Simulation summary

According to HSE06@PBE, the cesium rubidium fluoride Cs4RbF5 in C2/m, #12 has a calculated bandgap of 7.3 eV. According to AM05, the indium gallium aluminum oxide InGaAl2O6 in R32, #155 (remark: doubtful) has a harmonic mean of the directional hole effective masses of 3.485 mₑ. According to SevenNet-l3i5 (machine-learned potential), the lithium gallium oxide LiGaO2 in I41/amd, #141 has a volume per atom of 9 Å3/atom. When LiGaO2 (Pna21) is measured, the volume is 10.75 Å³/atom (diffraction). At the DFT-LDA level, the (001) surface of C49 TiSi2 in Cmcm (5.4 Å film) shows a work function φ of 4.7 eV. As measured, TiSi2 (Fddd) has a work function of 4.1 eV. At the DFT (PBEsol) level, the gallium aluminum indium nitride Ga3AlIn2N6 in P31m, #157 shows an effective mass of electrons of 0.14 mₑ. According to r2SCAN meta-GGA, the (100) surface plane of epsilon-Sn2Au (6.9 Å thick film) has a surface energy per unit area of 0.6 J m⁻². At the DFT (PBE) level, In2CS in R3m shows a bulk modulus of 65 GPa. At the rVV10 level, a sheet of WMoO6 in Pm (2 layers) (remark: doubtful) shows an electron affinity of 7.0 eV.